When CdTe (F-43m) is measured, the volume is 34.01 Å³/atom (diffraction). With PBEsol+D3, we obtain for wurtzite CdTe (P63mc, hexagonal) an atomic volume of 33.4 Å³/atom. Calculations on L12 CuNi3 with GGA-PBEsol yield an atomic volume of 10.6 Å³/atom. Calculations on rhombohedral Al5As3P2 (R3m, rhombohedral) with r2SCAN+rVV10 yield an atomic volume of 21.8 Å³/atom. With SevenNet-l3i5 (machine-learned potential), we obtain for MoWPt4NiSi5 (Pm) an atomic volume of 14.8 Å³/atom. With GGA-PBEsol, we obtain for monoclinic Al4As5In2P (Pm, monoclinic) an atomic volume of 24.1 Å³/atom. As measured, AgInTe2 (I-42d) has a volume of 33.02 Å³/atom (diffraction). With AM05, we obtain for AgInTe2 (P-4m2) an atomic volume of 33.4 Å³/atom. With PET-MAD-S 1.6 (machine-learned potential), we obtain for Mg4AgAu3 (Im-3m) an atomic volume of 17.6 Å³/atom. Calculations on monoclinic Hf3N4Zr3 (Cm, monoclinic) with GGA-PBEsol yield an atomic volume of 13.9 Å³/atom.